Computed values

formula & space group & case & functional & average volume per atom [Å³/atom] & measured \\
\hline
ordered LiTa0.5Nb0.5O3 & #83 & under 6 GPa & PET-OMat-S (machine-learned potential) & 11 & - \\
ordered Mg0.5Zn0.5O & #8 & - & PBE+D3 & 12 & - \\
GeSi2O6 & C222 & +1.5% uniaxial strain along [001] & rigid-ion Morse (force field) & 15 & - \\
NiPdGeSi & #6 & - & PET-OMat-S (machine-learned potential) & 14 & - \\
MgCu2Te2 & P-4m2 & - & DFT (PBE) & 24 & - \\
nickel disilicide (NiSi2) & #225 & under 4 GPa & PET-MAD-S 1.6 (machine-learned potential) & 13 & NiSi2 (Fm-3m) at ambient pressure: volume = 13.17 Å³/atom (diffraction) \\
ZrCd2 & #139 & - & DFT (PBE) & 21 & - \\
gamma-TiCu & #129 & -0.75% biaxial strain parallel to (110) & PET-OMat-S (machine-learned potential) & 14 & unstrained TiCu (P4/nmm): volume = 14.22 Å³/atom (diffraction) \\
CdGe2SiTe5 & #156 & -0.8% biaxial strain parallel to (0001) & DFT (LDA) & 26 & - \\
Ni5AuZn6 & #47 & - & DFT (PBEsol) & 12 & - \\
Hf2ZrNb2N5 & #160 & +3.6% [11-20] uniaxial strain & DFT (PBEsol) & 11 & - \\
Fe6PtNi & P-6m2 & - & MACE-MPA-0 (machine-learned potential) & 12 & - \\